Formula  Symmetry  Case  Method  Remark  Result  experiment
H2CrO2  Cmc2_1, no. 36  2D slab, 2 layers thick  r2SCAN  not the ground state; doubtful  orientationally averaged effective hole mass (harmonic average) 1.934 m_0  -
Ti2CN  P-3m1, no. 164  (10-10) facet, 7.8 Å thick film  MACE-MPA-0 (machine-learned potential)  -  surface energy γ 2.7 J m⁻²  -
alpha-quartz SiO2  -  neutral native O interstitial, 27-site supercell  HSE06@PBE  -  calculated widest band gap in the vicinity of the Fermi level 7.109 eV; calculated energy gap between occupied and unoccupied states 7.109 eV  undoped SiO2 (P3121): band gap = 8.6 eV (XPS valence edge plus core-level electron energy loss onset)
ordered NbWS2.5Te1.5  Pm, no. 6  -  r2SCAN+D3(BJ)  doubtful: the average over energy may be far from the value at the Fermi level itself, and can even change the other way  density of states within about 0.4 eV of the Fermi energy 0.327 states/eV per atom  -